DFT results

r²SCAN+rVV10 predicts that Ni2In-type Cu₂In has a cell volume per atom of 14.7 A^3/atom. When K3VO4 (I-42m) is measured, the volume is 17.82 Å³/atom (diffraction). r2SCAN gives K3VO4 [I-42m] a cell volume per atom of 18.5 A^3/atom. r2SCAN predicts that RhIr₂Sn₃ [Amm2] has a cell volume per atom of 19.7 A^3/atom. r2SCAN gives ScMg₂ [I4/mmm] a cell volume per atom of 23.0 A^3/atom. r2SCAN predicts that Ca2GaGeN [P21/m] has a cell volume per atom of 20.2 A^3/atom. r2SCAN gives Mg₃Pd₂AuH₃ [P-3m1] a cell volume per atom of 12.1 A^3/atom. r2SCAN predicts that Zr₆OsBi₂ [P-62m] has a cell volume per atom of 22.7 A^3/atom. r2SCAN gives HfCo₂Si₂ [I4/mmm] a cell volume per atom of 13.1 A^3/atom. r2SCAN gives LiMnP₂ [P6₃/mmc] a cell volume per atom of 13.6 A^3/atom. In experiments on ZrO2 (P42/nmc), the volume is 11.16 Å³/atom (diffraction). r²SCAN+rVV10 predicts that tetragonal ZrO₂ has a cell volume per atom of 11.2 A^3/atom. Experimentally, CsPbF3 (R3c) has a volume of 21.84 Å³/atom (diffraction). rev-vdW-DF2 predicts that rhombohedral CsPbF₃ has a cell volume per atom of 22.3 A^3/atom. PBE gives La₂CuPdO₂ [R3m] a cell volume per atom of 19.2 A^3/atom. r2SCAN gives Na2SrPt3H9 [P-3m1] a cell volume per atom of 10.0 A^3/atom. r2SCAN predicts that Rb2LiAlF6 [P4/mmm] has a cell volume per atom of 13.3 A^3/atom. optB86b-vdW gives Se₅O₄ [P2] a cell volume per atom of 22.3 A^3/atom. In experiments on TlSbS2 (P-1), the volume is 26.66 Å³/atom (diffraction). optB86b-vdW predicts that TlSbS2 [C2/c] has a cell volume per atom of 27.3 A^3/atom. r2SCAN gives Ba₂InO₃Br [P4/nmm] a cell volume per atom of 20.2 A^3/atom. r²SCAN+rVV10 gives SrIrAs [Pnma] a cell volume per atom of 23.7 A^3/atom. As measured, La2C3 (I-43d) has a volume of 17.14 Å³/atom (diffraction). r²SCAN+rVV10 predicts that La₂C₃ [I4/mmm] has a cell volume per atom of 16.8 A^3/atom. r²SCAN+rVV10 gives Tl2BaTe2 [R-3m] a cell volume per atom of 38.2 A^3/atom. r2SCAN gives RaH₂ [P4/nmm] a cell volume per atom of 20.9 A^3/atom. PBE predicts that RbBi₂F₇ [Cmm2] has a cell volume per atom of 19.5 A^3/atom. r²SCAN+rVV10 predicts that BaNb₂Te₄ [Pmm2] has a cell volume per atom of 30.8 A^3/atom. r2SCAN predicts that SrSbO₃ [P2₁/c] has a cell volume per atom of 14.3 A^3/atom.